Within r²SCAN+rVV10, KCuS in Pnma, No. 62 is found to have a net spin moment of 0.00 Bohr magnetons per atom.
Within DFT (PBE), Ni4CoFe4S8 in F-43m is found to have a formation energy of -0.43 eV atom⁻¹.
Within hybrid DFT (HSE06), CoF3 in I4/mcm is found to have a net spin moment of 0.00 Bohr magnetons per atom.
Within r²SCAN+rVV10, AgMnF4 in P2_1/c, No. 14 is found to have a transport spin polarization for the optimal current direction of 0.0 %, a largest altermagnetic splitting between spin-up and spin-down bands of 0.00 eV, an average altermagnetic (AM) splitting of opposite-spin bands of 0.000 eV and an energy gain of the most stable altermagnetic configuration over the lowest non-altermagnetic one of -15.6 meV per magnetic atom.
Within HSE06+D3, CoO(OH) in Cmc2_1, No. 36 is found to have a formation energy of -1.23 eV atom⁻¹.
Within DFT (PBE), LiSc2Sn2 in P4/mbm, No. 127 is found to have a density ρ of 4.86 g cm⁻³, an E_hull (compound itself excluded from the hull) of 95 meV per atom, an atomisation energy per atom of 3.74 eV atom⁻¹ and a DOS(EF) of 0.70 per eV per atom.
Within hybrid DFT (HSE06), MnF3 in C2/c, No. 15 is found to have a calculated lowest direct bandgap of 2.38 eV and a density ρ of 3.41 g cm⁻³. Experimentally, it has a density of 3.701 g/cm³ (monoclinic, VF3 type, powder, 291 K, X-ray diffraction).
CeRu5Al4 in C2/m (no spin) was studied in DFT (r2SCAN), where its cell volume per atom equals 14.5 A^3/atom.
Li4PdO4 in C2/m, No. 12 (non-spin-polarized) was studied in DFT (r2SCAN), where its formation energy equals -1.62 eV atom⁻¹.
RbCoO2 in Ima2, No. 46 was studied in r²SCAN+rVV10, where its cell volume per atom equals 16.0 A^3/atom.
Within r²SCAN+rVV10, RbNaSnS2 in Pnma, No. 62 is found to have a net spin moment of 0.00 Bohr magnetons per atom.
V2O5 in Fdd2, No. 43 was studied in DFT (r2SCAN), where its cell volume per atom equals 19.3 A^3/atom. Measurements on V2O5 (Pmmn) find a volume of 12.91 Å³/atom (diffraction).
Na2FeScO4 in P2/m was studied in r²SCAN+U, where its net spin moment equals 0.00 Bohr magnetons per atom.
KBF4 in P6_222, No. 180 was studied in DFT (PBE), where its calculated band-gap energy equals 7.46 eV.
Within r²SCAN+rVV10, U2O5 in Cmmm, No. 65 is found to have a density ρ of 7.38 g cm⁻³, an E_hull (compound itself excluded from the hull) of 71 meV per atom and an atomisation energy per atom of 7.20 eV atom⁻¹. Measurements on U2O5 (β, hexagonal) find a density of 10.76 g/cm³.
K2VO2(AsO4) in Pmc2_1, No. 26 was studied in DFT (r2SCAN), where its cell volume per atom equals 15.5 A^3/atom.
SnBr2 in P2_1/m, No. 11 was studied in r²SCAN+rVV10, where its formation energy equals -0.79 eV atom⁻¹. In the lab, SnBr2 (Pnma) shows a formation enthalpy of -266.3 kJ/mol (298 K).
LiCoFeF6 in P321, No. 150 was studied in r²SCAN+U, where its formation energy equals -2.65 eV atom⁻¹.
SnSe in Cmcm was studied in DFT (PBE), where its density ρ equals 5.91 g cm⁻³, its E_hull (compound itself excluded from the hull) equals 12 meV per atom and its atomisation energy per atom equals 3.32 eV atom⁻¹. When SnSe (Pnma) is measured, the cohesive energy is 619 kJ/mol (heats of formation). When SnSe (orthorhombic, Pnma) is measured, the density is 6.18 g/cm³.
Mg3N2 in Pn-3m, No. 224 was studied in hybrid DFT (HSE06), where its formation energy equals -0.35 eV atom⁻¹. Measurements on Mg3N2 (Ia-3) find a formation enthalpy of -461.2 kJ/mol (298 K).
Cr2VO6 in C2/m, No. 12 was studied in hybrid DFT (HSE06), where its Heyd–Scuseria–Ernzerhof (HSE06) energy gap Eg equals 0.60 eV.
Within G0W0 with the Bethe-Salpeter equation (from r²SCAN), ν-DyBO3 (remark: 4f levels left out) is found to have a calculated optical band gap (G0W0-BSE) of 7.42 eV, an energy of the lowest-lying direct excitonic state at the G₀W₀+BSE level of 7.42 eV and a calculated excitonic binding energy entering the optical bandgap of 0.85 eV.
Within DFT (r2SCAN), Cu3Mg4ZrO12 in Im-3, No. 204 is found to have a density ρ of 4.77 g cm⁻³, an E_hull (compound itself excluded from the hull) of 276 meV per atom and an atomisation energy per atom of 4.63 eV atom⁻¹.
Sm2Mo2O7 pyrochlore was studied in DFT (r2SCAN), where its cell volume per atom equals 12.8 A^3/atom.